DFT results

PbBr$_2$ [No. 164] was studied in rev-vdW-DF2, where its lattice constant a equals 4.417 Å, its lattice constant c equals 6.306 Å, its density equals 5.721 g/cm³, its mean distance to the nearest neighbour equals 3.058 Å and its mean spacing of the layers equals 6.306 Å. As measured, PbBr2 (Pnma) has a density of 6.667 g/cm³.

Within RPBE+D3, K$_4$BePAs [No. 160] (remark: doubtful) is found to have a mean electronic relative permittivity of 4.352 and a long-wavelength refractive index (mean over directions) of 2.086.

Within revPBE, the GeSiN$_2$O(0 1 0) surface [No. 9] (11.2 Å thin film) is found to have an ionization energy of 6.45 eV.

Within MACE-MPA-0 (machine-learned potential), the (010) surface of Ti2CoPtSi2 [P21/m] (5.6 Å film) is found to have a surface energy of 2.38 J/m2.

Within PBE+D3(BJ), Mg$_2$AuCd [No. 225] is found to have a density of states within about 0.2 eV of the Fermi level of 0.268 states/eV per atom and a mean Fermi velocity of 13.22 10⁵ m/s.

Within SevenNet-l3i5+D3(BJ) (machine-learned potential), the chalcopyrite AgAlS$_2$(1 1 0) surface [No. 122] (8.0 Å thin film) is found to have a surface energy of 0.70 J/m2.

Within r2SCAN+rVV10, neutral interstitial O ($\mathrm{O_{i}}$) in Ba$_2$MnO$_3$ [No. 15] (24-atom simulation cell, with respect to the elemental phases) (remark: not the ground state; doubtful: it includes the strain energy of another functional's geometry) is found to have a defect formation energy of -2.87 eV.

Within r2SCAN, a neutral Nb monovacancy (VNb) in A15 Nb$_3$Pt (32 atoms/cell) is found to have a density of states within about 0.4 eV of the Fermi level of 0.926 states/eV per atom.

the bcc Fe(1 1 1) surface [No. 229] (4.1 Å thin film) was studied in PBEsol, where its work function equals 3.95 eV. Experimentally, it has a work function of 4.81 eV ((111) face).

the ordered MgS$_{0.6}$Te$_{0.4}$(1 0 0) surface [No. 119] (8.6 Å thin film) was studied in PBE, where its mean distance to the nearest neighbour equals 2.518 Å, its distance between the film's outermost nuclei equals 7.460 Å and its shortest distance between two atoms equals 2.411 Å.

A Mg-on-Li substitution (MgLi) in Li$_2$ZnSnO$_4$ [No. 12] (with 25% magnesium) was studied in PBE, where its lattice constant a equals 10.23 Å, its lattice constant b equals 3.183 Å, its lattice constant c equals 5.400 Å, its mean distance from the doped site to its 6 nearest neighbours equals 2.155 Å and its change in volume per atom equals 4.386 %.

Within r2SCAN+D3(BJ), Te2Se [C2] is found to have a highest zone-centre vibration of the computed cell of 185.6 cm⁻¹ and an energy of mixing from Te and Se in the P3121 structure of -18.31 meV/atom.